First-principles data

At the r2SCAN+rVV10 level, MgZn2Te3 (Cc) shows a net magnetization of 0.00 μ_B/atom.
At the rev-vdW-DF2 level, Sb2AsS2 (C2/m) shows a net magnetization of 0.00 μ_B/atom.
At the r2SCAN level, Na13Pb2 (P-1) shows a net magnetization of 0.00 μ_B/atom.
At the r2SCAN level, LaYMn4Si4 (P4/mmm) shows a mean atomic volume of 17.7 Å³/atom.
At the r2SCAN level, a (011)-oriented surface of Ti3Ni4As4 (Immm) shows a work function Φ of 4.30 eV.
At the r2SCAN level, a (10-1)-oriented surface of Hf3Ni7 (P-1) (NM calculation) shows a work function Φ of 4.31 eV.
According to r2SCAN, La2CuAu2 (C2/m) has a net magnetization of 0.00 μ_B/atom.
According to r2SCAN+U+rVV10, Sr4V4O11 (C2) has a maximum local magnetic moment of 1.41 μ_B, a magnetization of 0.00 T and an energy gain of the FM state over the most stable alternative spin configuration of -17 meV per magnetic atom.
At the HSE06 level, K4ZnP2 (R-3m) shows a calculated Eg of 1.63 eV.
According to r2SCAN+DMFT at 600 K with a fixed double counting, paramagnetic, Fe2GaSi (P4/mmm) has an Eg (DMFT, paramagnetic) of 0.0 eV, a m*/m_band (DMFT) of 1.40, a Sommerfeld parameter γ per f.u. in dynamical mean-field theory (DMFT) of 9.2 mJ/(mol K²), a maximum DMFT instantaneous local moment √⟨m_z²⟩ of 1.60 μ_B and a largest long-time local moment (z component, paramagnetic DMFT) of 0.20 μ_B.
At the r2SCAN level, MnP-type nickel germanide shows a mean atomic volume of 13.3 Å³/atom. In the lab, it shows a volume of 13.40 Å³/atom (diffraction).
According to r2SCAN+rVV10, a (001)-oriented surface of NaBaBS3 (C2/m) has an ionization energy of 4.09 eV.
According to r2SCAN, the (10-10) surface of Mn3Sb (P63/mmc) has a work function Φ of 4.16 eV.
According to r2SCAN, Ba4Ga3Si (Pmm2) has a shear modulus μ of 15.4 GPa and an E of 38 GPa.
At the r2SCAN level, a (100)-oriented surface of natroxalate (sodium oxalate) shows a surface formation energy of 0.35 J/m^2.
At the HSE06 level, Gd3FeO6 (Cmc21) shows a calculated Eg of 4.38 eV.